Computed values

HSE06@PBE gives BaSrLaRuO6 in R3 (-4.5% biaxial strain in the (0001) plane) a calculated band gap E_g of 2.23 eV.
DFT-PBEsol predicts that rhombohedral perovskite mercury titanate in R-3c has a calculated band gap E_g of 1.42 eV.
DFT-PBEsol gives CoNi7Ge4Si4 in Pm (+2% biaxial strain in the (010) plane) a calculated band gap E_g of 0.00 eV.
PBE0@PBE gives bismuth(III) oxybromide in P4/nmm (on the lattice of BiOCl) a calculated band gap E_g of 3.75 eV. Measurements on unstrained BiOBr (P4/nmm) find a band gap of 2.75 eV (indirect).
WC gives delta-niobium(III) nitride (on the lattice of ZrN) a calculated band gap E_g of 0.00 eV. In the lab, unstrained NbN (δ, cubic, Fm-3m) shows a band gap of 0 eV (a metal, no gap).
rVV10 predicts that t-lanthanum orthoniobate (+1.5% biaxial strain in the (001) plane) has a calculated band gap E_g of 4.07 eV. Experiment gives unstrained LaNbO4 (monoclinic fergusonite, C2/c) a band gap of 4.35 eV (powder, UV-vis diffuse reflectance).
PBE0+D3(BJ)-ATM gives YSc2In2N5 in P1 a calculated band gap E_g of 3.29 eV.
mBJ gives ilmenite-type zinc metatitanate in R-3 a calculated band gap E_g of 3.91 eV. Experimentally, it has a band gap of 3.06 eV.
DFT-r2SCAN predicts that Li2TaNbO6 in P4/m has a calculated band gap E_g of 2.48 eV.
HSE06@PBE predicts that monoclinic WO3 in P21/c has a calculated band gap E_g of 2.95 eV. When it is measured, the band gap is 2.7 eV (indirect).
DFT (LDA) gives InGa3S4 in P3m1 a calculated band gap E_g of 1.12 eV.
DFT-PBEsol gives SnGeSi4 in Imm2 a calculated band gap E_g of 0.20 eV.
rev-vdW-DF2 gives potassium lanthanum zirconium selenide (KLaZr2Se6) in P4/mmm (at 1.5 GPa) a calculated band gap E_g of 0.00 eV.
DFT-r2SCAN predicts that NiGe2 in Cmce (+2% biaxial strain in the (001) plane, other dimensions held) has a calculated band gap E_g of 0.00 eV.
HSE06@PBE gives Ge2SSe in Pmn21 (-1.5% uniaxial strain along [100]) a calculated band gap E_g of 1.32 eV. Experiment gives unstrained Ge2SSe (alloy, Pnma) a band gap of 1.28 eV (optical absorption).
mBJ predicts that indium gallium aluminum oxide (In2GaAlO6) in Cm (-3.6% biaxial strain in the (100) plane) has a calculated band gap E_g of 3.69 eV.
HSE06@PBE predicts that gallium aluminum nitride (Ga5AlN6) in Cm has a calculated band gap E_g of 3.31 eV.
DFT-PBE gives MgPbZr2S6 in Pmm2 (+1% biaxial strain in the (100) plane) (remark: doubtful: the cells may differ in a second way, such as a distortion that only some of them made, so their differences needn't come from the stated change) a calculated band gap E_g of 1.45 eV.
TPSS gives t-zirconium(IV) oxide (+2.4% biaxial strain in the (001) plane) a calculated band gap E_g of 3.77 eV. When unstrained ZrO2 (tetragonal, P42/nmc) is measured, the band gap is 5.8 eV.
DFT (LDA) predicts that gallium mononitride has a calculated band gap E_g of 2.20 eV. In the lab, it shows a band gap of 3.42 eV (direct).
DFT (LDA) predicts that KSrCO3F in P-6m2 (+3% uniaxial strain along [0001]) has a calculated band gap E_g of 4.10 eV. Experimentally, unstrained KSrCO3F (P-6m2) has an optical gap of 6.36 eV (single crystal, UV transmission cut-off wavelength).
TPSS predicts that B2 RuAl in Pm-3m (-1.5% biaxial strain in the (111) plane) has a calculated band gap E_g of 0.00 eV. When unstrained RuAl (Pm-3m) is measured, the band gap is 0 eV (metallic, no gap).
DFT-PBE gives Si2N2O in Cmc21 (-2% biaxial strain in the (001) plane) a calculated band gap E_g of 5.55 eV.
DFT-HSE06 predicts that copper aluminum dioxide in I4mm (at 8 GPa) has a calculated band gap E_g of 0.00 eV.